First-principles data

Measurements on RbYS2 (R-3m) find a band gap of 4.04 eV (doped, band edge in photoluminescence excitation). When RbYS2 (rubidium yttrium sulfide) (R-3m) ((11-20)-plane biaxial strain: +2%) is calculated with GW (G0W0@PBE), the theoretical energy gap is 3.8 eV.
When ordered SnS1.5Se0.5 (Pm) ((100)-plane biaxial strain: +2%) is calculated with DFT-HSE06, the theoretical minimum direct band gap is 1.783 eV.
When Hf3Ta2NbC6 (C2/m) (+1% biaxial strain in the (001) plane) is calculated with DFT-PBE, the D(E) averaged from about 0.4 eV below to about 0.4 eV above EF is 0.289 states/eV per atom, the strain energy Es is 4.094 meV per atom and the avg. in-plane stress (+ = tension) is 5.573 GPa.
We ran DFT-PBE on YAgGe (yttrium silver germanide) (P-62m) (uniaxially strained by -2% along [11-20]) (remark: doubtful: the k-mesh, or the interpolation on it, may be too coarse) and found that its D(E) averaged from about 0.2 eV below to about 0.2 eV above EF is 0.137 states/eV per atom.
We ran DFT-r2SCAN on AuPb2Sn2 intermetallic (Aea2) and found that its D(E) averaged from about 0.2 eV below to about 0.2 eV above EF is 0.468 states/eV per atom.
When FeCoPd2 (Pmmm) is calculated with WC, the D(E) averaged from about 0.2 eV below to about 0.2 eV above EF is 0.968 states/eV per atom, the Fermi-surface average of vF is 2.784 10⁵ m/s, the spin polarization near EF is -70.66 % and the maximum local spin moment is 3.008 μ_B.
When Co2F2O (C2/m) is calculated with rev-vdW-DF2, the calculated density is 4.006 g/cm^3, the average distance from each atom to its closest neighbor is 1.894 Å, the lattice parameter along the a axis is 9.687 Å, the lattice parameter b is 5.997 Å, the unit-cell parameter c is 5.027 Å and the β (conventional cell) is 102.6 °.
We ran DFT-PBE on a 2D form of ordered Hf0.5Ti0.5SeTe (uniaxial strain εyy = +2.4%, y in-plane and ⊥ shortest lattice vector) and found that its D(E) averaged from about 0.2 eV below to about 0.2 eV above EF is 0.257 states/eV per atom, its strain energy Es is 3.733 meV per atom and its 2D uniaxial stress σ (positive in tension) is 1.111 N/m.
When HfTa2NbN4 (hafnium tantalum niobium nitride) (Cmmm) (external pressure of 3 GPa) is calculated with DFT-PBE, the largest Nb–ligand distance in the first coordination shell is 2.234 Å and the ΔV/V is -0.951 %.
When D019 AlZr3 is calculated with PET-OMAD-S (machine-learned potential), the formation enthalpy is -0.3 eV atom⁻¹.
We ran DFT-PBEsol on monoclinic BaBiO3 (C2/m) and found that its D(E) averaged from about 0.2 eV below to about 0.2 eV above EF is 0.069 states/eV per atom.
When AgSn intermetallic (R-3m) is calculated with DFT (LDA) (remark: doubtful), the Fermi-surface average of vF is 12.81 10⁵ m/s.
We ran PET-OMat-S+D3(BJ) (machine-learned potential) on ordered In0.8Al0.2P0.6Sb0.4 (Cm) and found that its formation enthalpy is -0.1 eV atom⁻¹.
We ran PBE+U on Sr2Mg2NiF10 (C2/m) and found that its lattice parameter along the a axis is 18.25 Å, its lattice parameter b is 5.914 Å, its unit-cell parameter c is 7.601 Å and its β (conventional cell) is 111.0 °.
When Ru2Ni2CuAl5 intermetallic (P2/m) is calculated with DFT-PBEsol, the volume is 13 A^3/atom.
When B5N6Sc (P-62m) is calculated with PBE+D3(BJ), the calculated density is 2.684 g/cm^3, the average distance from each atom to its closest neighbor is 1.508 Å, the lattice parameter along the a axis is 4.624 Å, the unit-cell parameter c is 6.116 Å and the average distance from the Sc site to its 3 nearest neighbors is 1.951 Å.
When LuInGa2O6 (lutetium indium gallium oxide) (P-3m1) (cell parameters taken from ScInGa2O6) is calculated with DFT-PBE, the electron effective mass m* is 0.30 m0.
We ran DFT-PBE on CuGaSSe (Cc) ((100)-plane biaxial strain: +1.2%) (remark: doubtful: the gap is so narrow that the bands may be inverted) and found that its electron effective mass m* is 0.07 m0.
When ordered SrZr0.5Ti0.5O3 (I4/m) (shear strain of +1.8% between the [100] and [001] directions) is calculated with DFT-PBEsol (remark: doubtful), the hole eff. mass (directional harmonic avg.) is 2.029 m0.
We ran GFN1-xTB (tight binding) on SnGe3 (P3m1) and found that its volume is 26 A^3/atom.
We ran DFT-PBE on Y12Co6In intermetallic (Im-3) and found that its lattice parameter along the a axis is 9.688 Å.
When AlAs2Ga2P (Imm2) is calculated with GFN1-xTB (tight binding) (remark: without LO-TO splitting), the highest-frequency Γ mode without LO–TO splitting is 379 1/cm.
When Al3As2Sb (I-4m2) is calculated with PET-MAD-S 1.6 (machine-learned potential), the lowest optical phonon frequency at Γ (imaginary shown as negative) is 74.91 1/cm.
When AgCuIn intermetallic (Imma) (cell parameters taken from AgCuHg) is calculated with DFT-PBEsol, the average distance from each atom to its closest neighbor is 2.672 Å and the average distance from the In site to its 16 nearest neighbors is 3.106 Å.
When ordered Ge0.5Si2.5C (Pmm2) ((001)-plane biaxial strain: +0.5%) is calculated with DFT-PBE, the largest Si–ligand distance in the first coordination shell is 2.318 Å and the out-of-plane strain normal to (001) is -0.416 %.
We ran DFT-PBE on OsSe2 (osmium selenide) (Pa-3) ((001)-plane biaxial strain: -1.2%) and found that its D(E) averaged from about 0.4 eV below to about 0.4 eV above EF is 0.081 states/eV per atom.
We ran r²SCAN+rVV10 on SrPbMn4O6 (strontium lead manganese oxide) (Cmmm) (remark: doubtful: it includes the strain energy of another functional's geometry) and found that its formation enthalpy is -1.9 eV atom⁻¹.
When MgAg intermetallic (Pm-3m) (cell parameters taken from YAg) is calculated with DFT (LDA) (remark: without LO-TO splitting), the highest-frequency Γ mode without LO–TO splitting is 105 1/cm.
When ordered Ba3Si0.5Ge0.5O5 (I-42m) is calculated with HSE06@PBE, the theoretical energy gap is 4.9 eV.
When MgS2SeZn2 (P3m1) is calculated with vdW-DF-C09 (remark: without LO-TO splitting), the highest-frequency Γ mode without LO–TO splitting is 366 1/cm.
When a 2D form of SnS2 (tin sulfide) (uniaxially strained by +4% along a shortest lattice vector, transverse dimensions unchanged) is calculated with DFT-PBEsol, the ionization energy is 6.8 eV.
When ordered Mg0.5Zn0.5Se (Fd-3m) is calculated with AM05, the volume is 19 A^3/atom.